Calculated properties

According to PET-OMat-S (machine-learned potential), cubic BaPd5 (F-43m, #216) (remark: without LO-TO splitting) has a top zone-centre optical mode of 229 cm^-1. According to SevenNet-0 (machine-learned potential), monoclinic Hf2TaWNi2Si6 (Cm, #8) (remark: without LO-TO splitting) has a top zone-centre optical mode of 425 cm^-1. According to PET-OMat-S (machine-learned potential), CoPt5Cu4 (P4/mmm) (remark: without LO-TO splitting) has a top zone-centre optical mode of 231 cm^-1. At the PET-OMat-S (machine-learned potential) level, monoclinic Ru2MoAl7Co (Cm, #8) (remark: without LO-TO splitting) shows a top zone-centre optical mode of 383 cm^-1. According to PET-OMAD-S (machine-learned potential), YScTl2S4 (P2/m) (remark: without LO-TO splitting) has a top zone-centre optical mode of 279 cm^-1. According to DFT (PBEsol), tetragonal ScRhIn5 (P4/mmm, #123) (remark: without LO-TO splitting) has a top zone-centre optical mode of 207 cm^-1. At the hybrid DFT (HSE06) level, Ti3MoCo2Cu2 (P4mm) (remark: without LO-TO splitting) shows a top zone-centre optical mode of 336 cm^-1. According to DFT (PBEsol), orthorhombic PbBrCl (Cmmm, #65) (remark: without LO-TO splitting) has a top zone-centre optical mode of 218 cm^-1. At the SevenNet-0 (machine-learned potential) level, monoclinic BaZrSn2O7 (C2, #5) (remark: without LO-TO splitting) shows a top zone-centre optical mode of 736 cm^-1. According to MACE-MPA-0 (machine-learned potential), rhombohedral CsAlS2 (R-3m, #166) (remark: without LO-TO splitting) has a top zone-centre optical mode of 379 cm^-1. At the MACE-MPA-0 (machine-learned potential) level, tetragonal V4Mn (I4/m, #87) (remark: without LO-TO splitting) shows a top zone-centre optical mode of 307 cm^-1. According to DFT (PBEsol), trigonal FrRbNaSb (P-3m1, #164) (remark: without LO-TO splitting) has a top zone-centre optical mode of 137 cm^-1. According to MACE-MPA-0 (machine-learned potential), orthorhombic SrHfS3 (Cmcm, #63) (remark: without LO-TO splitting) has a top zone-centre optical mode of 418 cm^-1. At the Stillinger-Weber (force field) level, trigonal Cd5HgSe3Te3 (P3m1, #156) (remark: without LO-TO splitting) shows a top zone-centre optical mode of 241 cm^-1. When unstrained CsO2 (I4/mmm) is measured, the highest zone-centre phonon is 1137 cm⁻¹ (300 K, Raman). At the PET-OMat-S (machine-learned potential) level, tetragonal CsO2 (I4/mmm, #139) ((001) in-plane biaxial strain of +1.2%) (remark: without LO-TO splitting) shows a top zone-centre optical mode of 1157 cm^-1. At the PET-OMAD-S (machine-learned potential) level, trigonal BeHg4S5 (P3m1, #156) (remark: without LO-TO splitting) shows a top zone-centre optical mode of 594 cm^-1. In experiments on CO2 (alpha-CO2 (cubic), Pa-3), the highest zone-centre phonon is 2344 cm⁻¹ (film, 65 K, infrared transmission spectroscopy). At the rVV10 level, tetragonal CO2 (P4_2/mnm, #136) (pressure: 2 GPa) (remark: without LO-TO splitting) shows a top zone-centre optical mode of 2279 cm^-1. At the DFT (r2SCAN) level, a nanosheet of CdSnSeTe (biaxially strained in plane by -1%) (remark: doubtful: the smearing may have much effect on the result; without LO-TO splitting) shows a top zone-centre optical mode of 176 cm^-1. According to PET-OMAD-S (machine-learned potential), orthorhombic TiNbAl6 (Cmmm, #65) (remark: without LO-TO splitting) has a top zone-centre optical mode of 365 cm^-1. At the DFT-LDA level, tetragonal IrNi4 (I4/mmm, #139) (remark: without LO-TO splitting) shows a top zone-centre optical mode of 294 cm^-1. At the SevenNet-0 (machine-learned potential) level, ScAu2Ga7 (I4/mmm) (remark: without LO-TO splitting) shows a top zone-centre optical mode of 174 cm^-1. According to DFT (r2SCAN), dhcp Al (remark: without LO-TO splitting) has a top zone-centre optical mode of 344 cm^-1. At the MACE-MPA-0 (machine-learned potential) level, SrRh2Se6 (P-31m) (remark: without LO-TO splitting) shows a top zone-centre optical mode of 175 cm^-1. At the SevenNet-l3i5 (machine-learned potential) level, Pb3Be2S5 (C2/m) (remark: without LO-TO splitting) shows a top zone-centre optical mode of 608 cm^-1.